Calculated properties

* LiMg2NTe (P4/mmm): r²SCAN energy of formation -0.90 eV per atom
* Cs3NaMgSe2I2 (#119), (118) surface plane: r2SCAN+rVV10 surface energy 0.36 J/m²
* Fr2Si4O9 (#2), temperature: 300: Boltzmann equation in PET-MAD, on a structure that the potential relaxed and DFT didn't share of the lattice thermal conductivity that is tunnelling between modes at 300 K by the Boltzmann equation in a learned potential 45.54 %, share of the heat-carrying phonons' scattering that is by four-phonon collisions at 300 K by the Boltzmann equation in a learned potential 15.9 %, free path beyond which half of the heat is carried at 300 K by the Boltzmann equation in a learned potential 1.2 nm, lattice thermal conductivity along a at 300 K by the Boltzmann equation in a learned potential 0.93 W/(m K), lattice thermal conductivity along b at 300 K by the Boltzmann equation in a learned potential 0.98 W/(m K), lattice thermal conductivity along c at 300 K by the Boltzmann equation in a learned potential 0.40 W/(m K)
* Ir2GeP4S (C2/m), temperature: 300: Boltzmann equation in PET-MAD, on a structure that the potential relaxed and DFT didn't share of the lattice thermal conductivity that is tunnelling between modes at 300 K by the Boltzmann equation in a learned potential 0.81 %, share of the heat-carrying phonons' scattering that is by four-phonon collisions at 300 K by the Boltzmann equation in a learned potential 2.4 %, free path beyond which half of the heat is carried at 300 K by the Boltzmann equation in a learned potential 230.9 nm, lattice thermal conductivity along a at 300 K by the Boltzmann equation in a learned potential 21.97 W/(m K), lattice thermal conductivity along b at 300 K by the Boltzmann equation in a learned potential 19.77 W/(m K), lattice thermal conductivity along c at 300 K by the Boltzmann equation in a learned potential 18.55 W/(m K)
* BaZn2N2 (#141): r²SCAN net moment 0.00 μB per atom
* Mg5Cd2Ga (#140): r²SCAN density 4.10 g/cm³, energy above competing phases 43 meV/atom, cohesive energy 1.77 eV/atom, states at Fermi level 0.35 per eV per atom
* Sr3CuVN3 (#147): HSE largest atomic moment 0.12 μB, magnetisation 0.02 T
* Ta2VRe2 (#107): Ziman's formula (on r2SCAN's electron-phonon coupling, with PBEsol's spin-orbit correction) rise of the phonon-limited resistivity with temperature at 300 K in r2SCAN, with any correction for spin-orbit coupling 0.381 % per K
* TaMoO4 (#65), (100) surface plane: r2SCAN+U surface energy 0.89 J/m²
* Bi2MnTiO6 (#146), (01-12) surface plane: r2SCAN+U surface energy 0.67 J/m²
* CsSH (#87): G₀W₀@r2SCAN least direct gap by G0W0 from r2SCAN 6.03 eV, excess of the least direct gap over the band gap by G0W0 from r2SCAN 0.00 eV
* Mg5Zn3Se16 (R-3), (2-1-16) surface: r²SCAN surface energy 0.50 J/m²
* Ba3Lu4O9 (#146), temperature: 300, mass of: Lu, mass: 98.0: Boltzmann equation in PET-MAD, on a structure that the potential relaxed and DFT didn't, with Lu's mass set to 98 mean lattice thermal conductivity at 300 K by the Boltzmann equation in a learned potential, with one element's mass changed 1.49 W/(m K), lattice thermal conductivity in its best direction at 300 K by the Boltzmann equation in a learned potential, with one element's mass changed 1.66 W/(m K), lattice thermal conductivity in its worst direction at 300 K by the Boltzmann equation in a learned potential, with one element's mass changed 1.41 W/(m K), ratio of the best direction's lattice thermal conductivity to the worst's at 300 K by the Boltzmann equation in a learned potential, with one element's mass changed 1.17, mean lattice thermal conductivity with one isotope of each element at 300 K by the Boltzmann equation in a learned potential, with one element's mass changed 1.50 W/(m K), mean width of the phonons, as a share of their frequency, at 300 K by the Boltzmann equation in a learned potential, with one element's mass changed 5.31 %
* Cu3Au3Ta2Te8 (#160), temperature: 300: derived from AMSET without the carriers' screening of phonons (r2SCAN's bands fitted to HSE06's, with spin-orbit coupling), and from the phonons' Boltzmann equation (r2SCAN) peak figure of merit with electrons at 600 K for the lattice scaled from 300 K 0.86
* Fe3Co (#123): r²SCAN net moment 2.44 μB per atom [expt.: Fe0.75Co0.25 (alloy, Im-3m): saturation moment per atom 2.45 μB (magnetization)]
* In3AsSe6 (P-1): phonons at Γ and the response to a field (r2SCAN+rVV10) static permittivity, as AMSET was given it 16.4, polar phonon's effective energy 20 meV